Simulation summary

r2SCAN meta-GGA predicts that Zn$_{3}$BeTe$_{4}$ (P$\bar{4}$3m) has a formation enthalpy of -0.53 eV atom⁻¹. r2SCAN meta-GGA predicts that Y$_{5}$GaSe$_{5}$ (C2/m) has a formation enthalpy of -1.91 eV atom⁻¹. r2SCAN meta-GGA gives BaAu2Ga2 (Pnma) a formation enthalpy of -0.61 eV atom⁻¹. r2SCAN meta-GGA predicts that Ba$_{2}$O(SO$_{4}$) (C2/m) has a formation enthalpy of -2.50 eV atom⁻¹. r2SCAN+rVV10 gives Nb$_{3}$Ga (P4$_{2}$/n) a formation enthalpy of -0.20 eV atom⁻¹. r2SCAN+rVV10 predicts that AcZnGa$_{3}$ (I4mm) has a formation enthalpy of -0.57 eV atom⁻¹. r2SCAN+rVV10 predicts that Cu2HgGeSe2S2 (C2) has a formation enthalpy of -0.33 eV atom⁻¹. r2SCAN meta-GGA predicts that palladium sulfate (C2/c) has a formation enthalpy of -1.06 eV atom⁻¹. r2SCAN meta-GGA gives Al$_{4}$Si (I4/m) a formation enthalpy of 0.12 eV atom⁻¹. optB86b-vdW predicts that MgTlAs (R$\bar{3}$m) has a formation enthalpy of -0.36 eV atom⁻¹. r2SCAN+rVV10 predicts that Eu$_{2}$HgTl (Fm$\bar{3}$m) has a formation enthalpy of -0.61 eV atom⁻¹. r2SCAN+rVV10 gives RuNbO$_{4}$ (Cmmm) a formation enthalpy of -2.07 eV atom⁻¹. r2SCAN+rVV10 predicts that CaGeSe$_{2}$ (P4/mmm) (ISPIN = 1) has a formation enthalpy of -1.22 eV atom⁻¹. r2SCAN+U+rVV10 gives MnGe2Se4 (C2/m) a formation enthalpy of -0.43 eV atom⁻¹. r2SCAN meta-GGA predicts that YF3 (Immm) has a formation enthalpy of -4.36 eV atom⁻¹. When YF3 (Pnma) is measured, the formation enthalpy is -1718.8 kJ/mol (298 K). HSE06 hybrid DFT predicts that Bi3In5S12 (P-1) has a formation enthalpy of -0.54 eV atom⁻¹. HSE06 hybrid DFT gives ordered In$_{0.25}$Ga$_{0.75}$N (P$\bar{4}$3m) a formation enthalpy of -0.35 eV atom⁻¹. r2SCAN+rVV10 predicts that SnTeS (P2$_{1}$/c) has a formation enthalpy of -0.25 eV atom⁻¹. rev-vdW-DF2 predicts that aluminum monosulfide (R3m) has a formation enthalpy of -0.96 eV atom⁻¹. r2SCAN+rVV10 predicts that Dy4HgSe2 (Cmcm) has a formation enthalpy of -1.38 eV atom⁻¹. r2SCAN meta-GGA predicts that Tl2Ti2O5 (C2/m) has a formation enthalpy of -2.46 eV atom⁻¹. r2SCAN+U predicts that Ni6O7 (P-1) has a formation enthalpy of -1.10 eV atom⁻¹. r2SCAN+rVV10 gives ZnBeGe$_{2}$N$_{4}$ (Pc) a formation enthalpy of -0.58 eV atom⁻¹. r2SCANh predicts that CuHg$_{2}$InSe$_{4}$ (Cm) has a formation enthalpy of -0.43 eV atom⁻¹. r2SCAN meta-GGA gives Ca$_{2}$CuAg (Amm2) a formation enthalpy of -0.19 eV atom⁻¹. r2SCAN meta-GGA predicts that Ni$_{4}$PdPt$_{3}$ (P4mm) has a formation enthalpy of -0.08 eV atom⁻¹. r2SCAN+U gives ZnV$_{3}$O$_{8}$ (Iba2) a formation enthalpy of -2.27 eV atom⁻¹. r2SCAN meta-GGA gives trititanium aluminide (P6$_{3}$/mmc) a formation enthalpy of -0.30 eV atom⁻¹. When it is measured, the formation enthalpy is -100 kJ/mol. r2SCAN+rVV10 predicts that orthorhombic lead(II) oxide has a formation enthalpy of -1.27 eV atom⁻¹. In experiments on it, the formation enthalpy is -217.3 kJ/mol (massicot, 298 K). HSE06 hybrid DFT predicts that stannite silver zinc tin sulfide has a formation enthalpy of -0.49 eV atom⁻¹. HSE06 hybrid DFT predicts that SnV$_{3}$O$_{8}$ (P2) has a formation enthalpy of -2.31 eV atom⁻¹. r2SCAN meta-GGA gives Fe$_{4}$Al$_{3}$Ge (P4/mmm) a formation enthalpy of -0.08 eV atom⁻¹.